Crystal, Space group, Case, Functional, Theoretical band gap [eV], experimental value
SiO2, I-4, +1.5% biaxial strain in the (110) plane, HSE06@PBE, 7.33, unstrained SiO2 (phase not stated): band gap = 9.0 eV (300 K)
4H-SiC, P63mc, at 6 GPa, HSE06+D3(BJ), 3.18, "SiC (4H, P63mc) at ambient pressure: band gap = 3.28 eV (300 K)"
MgZn2O3, "I-4m2, tetragonal", +1% (100) biaxial strain, HSE06@PBE, 3.17, "MgZn2O3 (alloy, P63mc): band gap = 3.99 eV (film, optical transmission)"
Hf3GeO8, "Pmm2, orthorhombic", at 12 GPa, HSE06@PBE, 3.88, -
ordered AlTa0.5Nb0.5N2O, "P1, triclinic", -2% (001) biaxial strain, PBE, 2.90, -
GeSiCSn, "R3m, rhombohedral", "[0001] axis strained by +2%, remaining dimensions unchanged", PBEsol, 0.00, -
InGa4AlN6, "P3m1, trigonal", -, PBEsol, 1.02, -
ordered CuTa0.5Nb0.5O3, "R3, rhombohedral", -, HSE06, 1.72, -
LiFe6SnGe3, "R3m, rhombohedral", -2.4% (0001) biaxial strain, PBE, 0.00, -
CsAu2Br3, "Cmcm, orthorhombic", using the CsAu2I3 cell parameters, HSE06@PBE, 2.44, -
hcp Cd, P63/mmc, +0.75% uniaxial strain along [11-20], PBEsol, 0.00, "unstrained Cd (P63/mmc): band gap = 0 eV (a metal, no gap)"
KMgSb, "P4/nmm, tetragonal", -3% (110) biaxial strain, HSE06@PBE, 1.87, -
O3-NaTiO2, R-3m, on the lattice of CuTiO2, PW91, 0.00, -
zircon-type LuPO4, "I4_1/amd, tetragonal", -, PBE+D3(BJ), 6.07, band gap = 8.3 eV
ordered Ga0.25In0.75N, "Pm, monoclinic", -1% (001) biaxial strain, PBE, 0.00, -
Hf2TiSiO8, I-4m2, -1.2% uniaxial strain along [110], optB88-vdW, 3.59, -